Calculations on Zn2MoO4(SeO3) (No. 4) with GGA-PBEsol yield a calculated band gap of 3.7 eV.

Calculations on L12 Cu3Au (No. 221) with r²SCAN yield a bulk modulus of 161 GPa. When Cu3Au (Pm-3m) is measured, the bulk modulus is 152 GPa.

Calculations on manganese selenophosphate (No. 148) with HSE06+D3 (remark: D3 may have made this false) yield a calculated band gap of 2.4 eV. In the lab, MnPSe3 (R-3) shows a band gap of 2.5 eV.

With r2SCANh, we obtain for zinc hexathiohypodiphosphate (No. 12) (on the r2SCAN+rVV10 structure) a calculated band gap of 3.2 eV. In the lab, it shows an optical gap of 3.4 eV.

With MS2, we obtain for zinc-blende ZnSe an isotropic shear modulus of 29.4 GPa, an isotropic Young's modulus of 76.8 GPa, an isotropic Poisson's ratio of 0.306, an elastic constant C11 of 90.7 GPa, an elastic constant C12 of 53.9 GPa and an elastic constant C13 of 53.9 GPa. In experiments on it, the shear modulus is 28.5 GPa (polycrystal), the Young's modulus is 67 GPa (polycrystal, standard CVD), the Poisson's ratio is 0.28 (polycrystal, CVD), the C11 is 80 GPa (300 K) and the C12 is 50.6 GPa (295 K, ultrasonic pulse echo).

Calculations on L21 Cu2NiSn with r²SCAN yield an energy of formation of 0.1 eV per atom. When Cu2NiSn (alloy, Fm-3m) is measured, the formation enthalpy is -56.39 kJ/mol (298 K, tin solution drop calorimetry).

With GGA-PBEsol, we obtain for filled skutterudite LaRu4P12 a volume of 15 Å³ per atom.

With r²SCAN, we obtain for Tl3AsS4 (No. 62) a volume of 29 Å³ per atom. When it is measured, the volume is 27.39 Å³/atom (diffraction).